Computed values

According to MACE-MPA-0 (machine-learned potential), Ta₃Sb₂ [R3̄m, #166] (remark: without LO-TO splitting) has an ω_max(Γ) of 168 1/cm.

At the DFT (PBEsol) level, K₂TaNbO₆ [Cm, #8] (remark: without LO-TO splitting) shows an ω_max(Γ) of 824 1/cm.

At the MACE-MPA-0 (machine-learned potential) level, CdHgSn₂S₄ [I4̄2m, #121] (remark: without LO-TO splitting) shows an ω_max(Γ) of 229 1/cm.

According to CHGNet 0.3.0 (machine-learned potential), NiVF6 [R-3] (remark: not the ground state; without LO-TO splitting) has an ω_max(Γ) of 587 1/cm.

At the PBEsol+D3 level, Ca₄As₂HBr [R3̄m, #166] (remark: without LO-TO splitting) shows an ω_max(Γ) of 698 1/cm.

According to DFT (PBEsol), TaNbBi₂P₂ [Pm, #6] (remark: without LO-TO splitting) has an ω_max(Γ) of 388 1/cm.

At the rigid-ion Morse (force field) level, Ba₂SrSn₃O₉ [Cmmm, #65] (remark: without LO-TO splitting) shows an ω_max(Γ) of 758 1/cm.

At the SevenNet-l3i5 (machine-learned potential) level, CoPdB₂ [Pmc2₁, #26] (remark: without LO-TO splitting) shows an ω_max(Γ) of 751 1/cm.

According to PET-MAD-S 1.6 (machine-learned potential), PbLiSeF [P4/nmm] (remark: without LO-TO splitting) has an ω_max(Γ) of 401 1/cm.

According to DFT (PBEsol), RuW3Ni2Co2Al8 [Fmmm] (remark: without LO-TO splitting) has an ω_max(Γ) of 384 1/cm.

At the DFT (PBEsol) level, fluorite-type SiO2 [Fm-3m] (remark: without LO-TO splitting) shows an ω_max(Γ) of 608 1/cm. In experiments on SiO2 (P42/mnm), the highest zone-centre phonon is 966.2 cm⁻¹ (Raman).

According to SevenNet-0 (machine-learned potential), LaNiCuSi₂ [P4/nmm, #129] (remark: without LO-TO splitting) has an ω_max(Γ) of 317 1/cm.

According to CHGNet 0.3.0 (machine-learned potential), neptunium [P4/nmm, #129] (+1% (001) biaxial strain) (remark: doubtful: it relaxed to a cell whose proportions differ from the given one's by over 8%; without LO-TO splitting) has an ω_max(Γ) of 131 1/cm.

According to rVV10, potassium hexaiodotellurate [R3̄, #148] (remark: without LO-TO splitting) has an ω_max(Γ) of 146 1/cm.

At the SevenNet-0 (machine-learned potential) level, Na₂Li₂SeTe [P4mm, #99] (remark: without LO-TO splitting) shows an ω_max(Γ) of 318 1/cm.

At the SevenNet-0 (machine-learned potential) level, TbCuC₂ [Amm2, #38] (remark: without LO-TO splitting) shows an ω_max(Γ) of 1455 1/cm.

According to PET-OMat-S (machine-learned potential), Hf4NbWN6 [Amm2] (remark: without LO-TO splitting) has an ω_max(Γ) of 640 1/cm.

At the SevenNet-0 (machine-learned potential) level, Al₃Ga₂P₂As₃ [Cm, #8] (remark: without LO-TO splitting) shows an ω_max(Γ) of 386 1/cm.

According to MACE-MPA-0 (machine-learned potential), Hf₂TaVGe₂ [Immm, #71] (remark: without LO-TO splitting) has an ω_max(Γ) of 285 1/cm.

At the DFT (PBEsol) level, V6CO2 [P-31m] (remark: without LO-TO splitting) shows an ω_max(Γ) of 758 1/cm.

According to PET-OMat-S (machine-learned potential), UPt₄Cd [F4̄3m, #216] (remark: not the ground state; without LO-TO splitting) has an ω_max(Γ) of 242 1/cm.

At the MACE-MPA-0 (machine-learned potential) level, Mg₂Mn₃S₂Te₃ [R3m, #160] (remark: without LO-TO splitting) shows an ω_max(Γ) of 299 1/cm.

At the PET-MAD-S 1.6+D3(BJ) (machine-learned potential) level, C₁₀H₈BF₂N₂ [P1̄, #2] (remark: without LO-TO splitting) shows an ω_max(Γ) of 3182 1/cm.

At the DFT (PBEsol) level, Ca₂CdO₃ [Immm, #71] (remark: without LO-TO splitting) shows an ω_max(Γ) of 410 1/cm.